Simulation summary

Within r²SCAN, Al3Si2Y2 in C2/m, #12 is found to have a density of states within about 0.2 eV of the Fermi level of 0.280 states/eV per atom.

HgPb2SnTe4 in P2/m, #10 was studied in HSE, where its density of states within about 0.2 eV of the Fermi level equals 0.146 states/eV per atom.

Within r2SCAN+D3(BJ), C2H5N7O4 in P21/c, #14 (pressure: 1 GPa) is found to have a longest distance from N to its first shell of neighbours of 1.395 Å and a change in volume of -4.344 %.

Within optPBE-vdW, CaSr4Zn in P4/mmm, #123 (-3.6% equibiaxial strain in (001)) is found to have a density of states within about 0.2 eV of the Fermi level of 1.089 states/eV per atom, an energy relative to the unstrained cell of 10.02 meV/atom and a mean in-plane stress, positive in tension of -1.083 GPa.

Within evGW@r2SCAN, CTe2 in Pbcn is found to have a theoretical smallest direct gap of 2.716 eV.

Within r²SCAN, MgCdO2 in P4/mmm is found to have a bulk modulus of 156 GPa.

Within TASK, Ag3F3O3S in R3, #146 is found to have a theoretical band gap of 0.75 eV.

Within SevenNet-l3i5 (machine-learned potential), CeKO6Ru2 in P4/mmm, #123 is found to have a formation energy of -1.68 eV per atom.

Within r²SCAN, Cr3Rh13 in Amm2, #38 (pressure: 16 GPa) (remark: doubtful) is found to have a volume of 12.9 Å³ per atom.

rocksaline MgMoN2 (strained +1.5% in shear between [11-20] and [0001]) was studied in GGA-PBEsol, where its theoretical band gap equals 0.73 eV.

TlF (thallium monofluoride) in P63/mmc, #194 was studied in LDA (remark: doubtful: it includes the strain energy of another functional's geometry), where its formation energy equals -1.68 eV per atom. Experiment gives TlF (Pbcm) a formation enthalpy of -325 kJ/mol (298 K).

Within optB86b-vdW, S8SnV2W in P2/m, #10 is found to have a density of states within about 0.4 eV of the Fermi level of 0.659 states/eV per atom, a spin polarisation near the Fermi level of 32.68 % and a largest spin moment on one atom of 1.127 μB.

Within LDA, AsBrC in R3m, #160 is found to have a formation energy of 1.07 eV per atom.

BaBiCuSe3 in Cmcm was studied in HLE16 (remark: doubtful), where its mean electron effective mass equals 0.31 electron masses.

Within r²SCAN, ScHfIrCo in F-43m (-1% biaxial strain in the (110) plane) is found to have a net magnetic moment of 0.26 μB per atom.

Mg4S5Zn in R3m, #160 was studied in HSE, where its volume equals 22.1 Å³ per atom.

Within PBEsol+DMFT, O5Ti4 in I4/m, #87 is found to have a largest lasting moment of a d shell in the paramagnet of 0.167 μB, a largest instantaneous moment of a d shell of 1.433 μB and a mass enhancement of the quasiparticles of 1.362.

Within r²SCAN, Au3In4Sn in P4mm, #99 is found to have a formation energy of -0.06 eV per atom.

Within MACE-MPA-0 (machine-learned potential), CeIn2Li4Y in P4/mmm, #123 is found to have a volume of 20.7 Å³ per atom.

Cs2NaAsF6 in Fm-3m was studied in PET-MAD-S 1.6 (machine-learned potential), where its shear modulus (Hill average) equals 20.78 GPa, its Young's modulus (Hill average) equals 53.09 GPa, its elastic constant C11 equals 62.87 GPa, its elastic constant C12 equals 28.16 GPa, its elastic constant C44 equals 23.45 GPa and its Poisson's ratio (Hill average) equals 0.277.

AgBi4Pd3Sr2 in P-4m2, #115 was studied in mBEEF, where its density of states within about 0.2 eV of the Fermi level equals 0.393 states/eV per atom.

Within HSE, Al3As2GaP2 in Amm2, #38 is found to have a theoretical band gap of 1.90 eV.

layered perovskite Sr2RuO4 in I4/mmm was studied in MACE-MPA-0 (machine-learned potential), where its volume equals 14.1 Å³ per atom. Measurements on it find a volume of 13.75 Å³/atom (diffraction).

Within r²SCAN, TiMoReS6 in P3m1 (at 2 GPa) is found to have a net magnetic moment of 0.08 μB per atom.